First-principles data

formula & symmetry & case & functional & remark & result & measured \\
\hline
zinc-blende AlP & F-43m & -3% uniaxial strain along [110] & DFT (LDA) & without LO-TO splitting & top zone-centre optical mode 455 cm-1 & unstrained AlP (zincblende, F-43m): zone-centre TO phonon 54.5 meV \\
Ag1 Zr3 & Pm$\bar{3}$m & - & AM05 & - & computed energy gap 0.00 eV & - \\
Al1 As2 B1 & R3m & uniaxial strain ε = +3% along [0001] & DFT (LDA) & - & elastic strain energy 10.53 meV atom⁻¹; stress along the uniaxial loading direction (positive for tension) 6.248 GPa & - \\
rock-salt SnAs & - & - & DFT (r2SCAN) & - & V/N 23.7 Å³ per atom & - \\
Al1 Lu2 Mg1 & Fm$\bar{3}$m & - & r2SCAN+rVV10 & - & V/N 22.8 Å³ per atom & - \\
Ge2 Mg1 N4 Pb1 & Cm & under an applied pressure of 4 GPa & DFT (PBE) & - & effective mass of electrons 0.58 m₀ & - \\
Hf5NbN6 & P-3m1 & -1% biaxial strain in the (0001) plane & PET-OMAD-S (machine-learned potential) & - & V/N 11.1 Å³ per atom & - \\
hexagonal close-packed Ni & - & - & DFT (PBE) & - & N(E) within ~0.2 eV of E$_{F}$ 2.062 states/eV per atom; spin polarisation near the Fermi level -83.33 %; max. atomic spin moment m$_{s}$ 0.691 μB & Ni (Fm-3m): ordered moment 0.62 μB (for Ni, neutron scattering) \\
D019 Ti3Ga & P63/mmc & -0.75% biaxial strain in the (0001) plane & DFT (r2SCAN) & - & elastic strain energy 1.547 meV atom⁻¹; mean in-plane stress (negative in compression) -2.051 GPa & - \\
CuBS2 & Amm2 & - & rev-vdW-DF2 & - & N(E) within ~0.4 eV of E$_{F}$ 0.150 states/eV per atom & - \\
ordered Hg$_{0.5}$Zn$_{0.5}$S & Cm & under uniaxial strain of +3% in the [010] direction, other dimensions fixed & DFT (LDA) & - & effective mass of electrons 0.08 m₀ & - \\
RuFe3Si4 & R3 & - & PET-OMat-S (machine-learned potential) & - & bulk modulus B 209 GPa & - \\
gamma-Si$_{3}$N$_{4}$ & Fd$\bar{3}$m & (001) in-plane biaxial strain of -0.75% & DFT (r2SCAN) & - & mass density 4.074 g/cm³; mean NN distance 1.795 Å; distance from silicon to the closest atom in its first coordination shell 1.767 Å; longest Si bond length in the first coordination shell 1.883 Å; lattice strain Δd/d$_{0}$ of the (001) planes 0.533 % & unstrained Si3N4 (γ (cubic spinel), Fd-3m): density 4.012 g/cm³ (polycrystal) \\
Ca1 Ni2 O4 Sr1 & Pmmm & - & PBE+U & - & net spin moment 0.00 Bohr magnetons per atom & - \\
K1 Rb1 Se3 & Cmc2$_{1}$ & - & DFT (r2SCAN) & - & V/N 32.6 Å³ per atom & - \\
Ta5WN3 & Cm & - & SCAN & doubtful: it includes the strain energy of another functional's geometry & ΔE$_{f}$ -0.81 eV per atom & - \\
As6 In7 P1 & R3 & +3% biaxial (11$\bar{2}$0) strain at constant perpendicular cell length & DFT (PBEsol) & - & computed energy gap 0.00 eV & - \\
Mo1 Re1 Se4 & P$\bar{6}$m2 & - & DFT (LDA) & - & net spin moment 0.01 Bohr magnetons per atom & - \\
As2 Cu3 I2 Ta1 & Cmm2 & - & DFT (r2SCAN) & doubtful & effective mass of electrons 1.24 m₀ & - \\
LuYSi2O7 & C2/c & - & SevenNet-l3i5 (machine-learned potential) & - & ΔE$_{f}$ -3.25 eV per atom & - \\
Ag2 Ga1 In1 Te4 & Ama2 & (001) in-plane biaxial strain of +1% & DFT (PBE) & - & a-axis lattice constant 9.237 Å; lattice parameter b 9.208 Å; unit cell dimension c 12.74 Å; mass density 5.583 g/cm³; mean NN distance 2.732 Å; distance from tellurium to the closest atom in its first coordination shell 2.692 Å & - \\
Ge2 Sb2 Te5 & Cm & - & DFT (PBEsol) & - & V/N 29.9 Å³ per atom & - \\
Co3 Pd1 & P$\bar{6}$m2 & - & PET-OMat-S (machine-learned potential) & - & isotropic shear modulus μ (Hill approximation) 81.98 GPa; Young's modulus (Voigt–Reuss–Hill average) 213.3 GPa; elastic stiffness constant C$_{11}$ 302.2 GPa; elastic stiffness constant C$_{12}$ 135.6 GPa; elastic stiffness constant C$_{13}$ 103.7 GPa; elastic stiffness constant C$_{33}$ 318.6 GPa & - \\
O4 P1 V1 & Cmmm & (001) in-plane biaxial strain of +2.4% & PBE+U & - & max. atomic spin moment m$_{s}$ 1.716 μB & unstrained O4 P1 V1 (Cmcm): ordered moment 0.8 μB (for V, 2 K, neutron powder diffraction) \\
KF & Fm-3m & - & GW (G₀W₀@PBE) & - & computed direct gap E$_{g}$,dir 9.888 eV & band gap 10.8 eV (rock salt, mostly low-temperature values) \\
Al1 As1 In2 P2 & P3m1 & - & GFN1-xTB (tight binding) & - & V/N 24.8 Å³ per atom & - \\
Cd1 Mg4 S4 Te1 & R3m & - & PET-OMat-S (machine-learned potential) & - & elastic stiffness constant C$_{44}$ 14.44 GPa; VRH Poisson's ratio 0.348 & - \\
Hf1 Pt1 S4 & P2/m & - & GW (G₀W₀@LDA) & doubtful: the step to a band edge, which was taken from another method's bands, may not hold here & computed energy gap 1.33 eV & - \\
Co2 Ni1 Ru1 Si8 & R3m & uniaxial strain ε = -3% along [0001] & MACE-MPA-0 (machine-learned potential) & - & elastic strain energy 6.647 meV atom⁻¹; stress along the uniaxial loading direction (positive for tension) -5.362 GPa & - \\
Hf1 Se2 & I$\bar{4}$2d & - & DFT (PBE) & - & mass density 5.231 g/cm³; mean NN distance 2.531 Å; a-axis lattice constant 6.261 Å; unit cell dimension c 10.90 Å; avg. NN distance at the Hf site (4 neighbors) 2.531 Å & Hf1 Se2 (P-3m1): density 7.46 g/cm³ \\
Ag8 O3 S1 & P$\bar{4}$2m & - & DFT (PBE) & doubtful: it includes the strain energy of another functional's geometry & ΔE$_{f}$ -0.04 eV per atom & - \\
Se2 Zr1 & - & 2D slab, uniaxial ε = +1.2% along the shortest lattice translation & DFT (PBE) & - & frequency of the lowest Γ-point optical mode (negative values denote imaginary frequencies) 93.62 cm-1 & - \\